- tantalum arsenide (TaAs) (I4₁md, no. 109), external pressure of 4 GPa: PBEsol cell parameter a 3.416 Å, lattice constant c 11.48 Å, ρ 12.69 g/cc, mean NN distance 2.579 Å, shortest Ta–neighbor distance in the first coordination shell 2.579 Å, largest Ta–ligand distance in the first coordination shell 2.590 Å [measured: TaAs (tetragonal NbAs-type, I41md) at ambient pressure: a = 3.437, c = 11.646 Å (300 K, powder XRD)]